DFT results

- La3ZnGa2 (space group #164): DFT-r2SCAN majority-minus-minority spin polarisation of the current 0.00 %, min. plasma freq. over all directions 2.86 eV, maximum plasma frequency over all directions 2.98 eV, ρλ product 25.0 10⁻¹⁶ Ω m², ρ × λ (best axis) 23.0 10⁻¹⁶ Ω m², ρ × λ (worst-case axis) 26.1 10⁻¹⁶ Ω m²
- CaCoIO6 (space group #149): DFT-r2SCAN magnetic moment 0.00 Bohr magnetons per atom
- potassium tetrafluorocuprate(II) (space group #64): DFT-HSE06 highest zone-centre vibrational wavenumber from HSE06, excluding the LO shift 506 1/cm, IR intensity of the strongest mode (HSE06) 269 km/mol per formula unit, volume-normalized sum of all IR mode intensities calculated with HSE06 10.65 km/mol per Å³, HSE06 IR intensity ratio I_max/ΣI 23 %, HSE06 frequency of the most intense IR mode 411 1/cm
- rock-salt ZnS (space group Fm-3m), gap: HSE06, wavelength: 633, thickness: 500: r2SCAN with independent particles and HSE06's gap, at 633 nm n at 633 nm (for ħω < direct E_g) 2.97, birefringence at 633 nm (if below the direct band gap) 0.000
- Y2In (space group #194): r2SCAN+rVV10 plasma frequency anisotropy ω_p,mid/ω_p,max along the principal axes 0.87, solar absorptance of a flat surface 48 %, daylight transmittance at a film thickness of 10 nm 32 %, negative of the ratio of the real to the imaginary part of the permittivity at 633 nm 0.02, spectral reflectance at 633 nm 50 %, absolute reflectance anisotropy between polarizations at 633 nm 2 points
- RbScSnO4 (space group #6): DFT-HSE06 E_f -2.36 eV atom⁻¹
- RhSnS (space group #14), temperature: 600, bands: hse06, doping: 19: Boltzmann transport at a constant relaxation time (r2SCAN's bands fitted to HSE06's, with spin-orbit coupling) CRTA Seebeck coefficient α at 600 K for 10¹⁹ cm⁻³ electron doping -492 uV/K, transport effective mass at an electron density of 10¹⁹ cm⁻³ and 600 K 1.70 m0, Fermi surface complexity factor at an electron concentration of 10¹⁹ cm⁻³ and 600 K 2.6, n-type PF_max (600 K, τ = 10 fs) 38.3 μW/(cm K²), n-type PF_max (best axis, 600 K, τ = 10 fs) 46.9 μW/(cm K²), n-type power factor anisotropy at 600 K (best-axis peak over worst-axis value at the same doping) 1.8
- calcium iodide (space group #164): AMSET without the carriers' screening of phonons (r2SCAN's bands fitted to HSE06's, with spin-orbit coupling) AMSET-calculated hole mobility μ_h at 600 K 6 cm² V⁻¹ s⁻¹, (S²σ)_max for hole doping (AMSET, T = 600 K) 3.1 μW/(cm K²), AMSET thermopower at 600 K for 10¹⁹ cm⁻³ hole doping 354 uV/K, peak p-type ZT at 600 K with an assumed lattice thermal conductivity 0.13, AMSET hole mobility along the second-best axis at 600 K 4 cm² V⁻¹ s⁻¹, 1/τ_POP (holes, pure crystal, 600 K) 365.9 per ps
- La5Sb3 (space group #193): DFT-r2SCAN mean atomic volume 33.2 Å³/atom
- YVO4 (space group I41/amd), temperature: 300: Boltzmann equation in r2SCAN Tr(κ_L)/3 at 300 K from DFT (r2SCAN) and the Boltzmann transport equation 9.13 W/mK, r2SCAN BTE phonon thermal conductivity κ_ph in the direction of poorest heat conduction at 300 K 8.04 W/mK, ratio of largest to smallest principal lattice thermal conductivity at 300 K from the phonon Boltzmann equation at the r²SCAN level 1.41, mean relative phonon linewidth at 300 K (BTE, r2SCAN) 1.89 %, r2SCAN BTE coherent share of κ_lat at 300 K 5.04 % [lab value: thermal conductivity = 12.1 W/(m K) (along c, 295 K, quasi-one-dimensional flash method)]
- Bi2OS2 (space group #129): HSE06+D3 magnetic moment 0.00 Bohr magnetons per atom
- Ti3P-type Ta3Si: DFT-r2SCAN bulk modulus 221 GPa
- cesium metaphosphate (space group #14): AMSET without the carriers' screening of phonons (r2SCAN's bands fitted to HSE06's, with spin-orbit coupling) Fröhlich scattering fraction for electrons in the impurity-free crystal at 900 K 97 %, n-type power factor anisotropy at 900 K (AMSET, best-axis peak over worst-axis value at the same doping) 1.0, AMSET power factor at 900 K and optimal electron doping along the most favourable axis 1.5 μW/(cm K²), electrical conductivity at an electron concentration of 10¹⁹ cm⁻³ and 900 K (AMSET) 6 S/cm, AMSET-calculated mobility at 900 K for an electron concentration of 10¹⁹ cm⁻³ 4 cm² V⁻¹ s⁻¹
- Ag7Cd (space group #225): DFT-r2SCAN shear modulus μ 16 GPa, Young modulus 46 GPa
- TiTa2Nb2 (space group #12): r2SCAN, for the best-conducting or the mean polarisation (remark: above a zero of ε1 at 2.20 eV that is too damped to count) ħω_p of the lowest plasmon (most conductive polarisation or polarisation average) 10.04 eV
- SrCa2CdO4 (space group #166): DFT-r2SCAN theoretical electronic band gap 3.11 eV
- TmPtGe2 (space group #71), compare: mixture: LDA against the same mixture relaxed again E(compound) − E(competing-phase mixture) in DFT-LDA 5 meV/atom
- ordered Ga0.5Al0.5Sb (space group #160): r2SCAN+rVV10 a-axis lattice thermal conductivity at 300 K (r2SCAN, phonon BTE) 41.18 W/mK, component of the lattice thermal conductivity tensor along b at 300 K (DFT-r2SCAN, BTE) 41.18 W/mK, lattice thermal conductivity along [001] at 300 K obtained by solving the BTE with r2SCAN force constants 38.12 W/mK, r2SCAN BTE mean free path Λ_50 at 50% thermal conductivity accumulation at 300 K 821.7 nm, isotope-pure κ_ph at T = 300 K, averaged over directions (BTE, r2SCAN) 41.03 W/mK, four-phonon scattering rate of heat-carrying phonons normalized to their total rate at 300 K (Boltzmann equation, r2SCAN functional) 18.9 %
- BeGa2Te4(110) surface (space group #82): DFT-r2SCAN (remark: may be polar) surface energy 0.44 J/m^2
- Pt4Ag (space group #166): optB86b-vdW theoretical electronic band gap 0.00 eV
- CuPt-ordered In0.5Ga0.5Sb (space group #160): HSEsol theoretical minimum direct energy gap 0.19 eV, theoretical band gap with SOC 0.00 eV, crystallographic density D_x 5.74 g cm⁻³, E_compound − E_competing phases 24 meV/atom [lab value: In0.5Ga0.5Sb (alloy, F-43m): band gap = 0.43 eV]
- Sc2Cu3Si (space group P63/mmc): phonons alone in r2SCAN, at 300 K r2SCAN electron mean free path at 300 K, including any spin-orbit correction 6.0 nm, phonon-limited electrical resistivity at 300 K (r2SCAN, including any spin-orbit correction) 35.54 micro-ohm cm
- Zr4NiZn (space group I422): DFT-r2SCAN magnetic moment 0.00 Bohr magnetons per atom
- Ga2Ge2O7 (space group #2), temperature: 300: Boltzmann equation in PET-MAD, on a structure that the potential relaxed and DFT didn't mean phonon thermal conductivity κ_ph at 300 K from the Peierls-Boltzmann equation with a learned interatomic potential 5.36 W/mK, MLIP-BTE lattice thermal conductivity κ_L in the best-conducting direction at 300 K 6.78 W/mK, smallest eigenvalue of κ_lat (ML potential, phonon BTE, T = 300 K) 3.52 W/mK, max/min LTC anisotropy at 300 K (MLIP-BTE) 1.93, mean lattice contribution to the thermal conductivity at 300 K with all elements monoisotopic (Boltzmann equation, machine-learnt potential) 5.40 W/mK, average phonon linewidth-to-frequency ratio at 300 K from the Boltzmann transport equation with a machine-learned interatomic potential 1.93 %
- CdZnTe2 (space group I-42d): DFT-r2SCAN crystallographic density D_x 5.67 g cm⁻³, E_compound − E_competing phases 5 meV/atom, atomisation energy per atom 2.33 eV atom⁻¹
- Au2SiF8 (space group #2): r2SCAN+rVV10 E_f -2.06 eV atom⁻¹
- magnesium nitride (space group #206), temperature: 300, grain: 50: Boltzmann equation in PET-MAD, on a structure that the potential relaxed and DFT didn't direction-averaged κ_L for 50 nm grains at 300 K from the phonon BTE with an MLIP 6.72 W/mK
- Cu6CdFe2Sn3S12(112) surface (space group #82): DFT-r2SCAN (remark: perhaps lowered by a distortion) surface energy 0.46 J/m^2
- Zr4AlGe (space group #97): r2SCAN, from the optical spectrum ω_p,intra 3.18 eV
- Tl2BaO2 (space group R-3m): DFT-r2SCAN high-frequency dielectric constant ε_∞ (r2SCAN) 6.29
- RbTl3O5 (space group Pnma): r2SCANh E_f -0.91 eV atom⁻¹
- ZnBeTe2 (space group #122): HSEsol theoretical electronic band gap 2.67 eV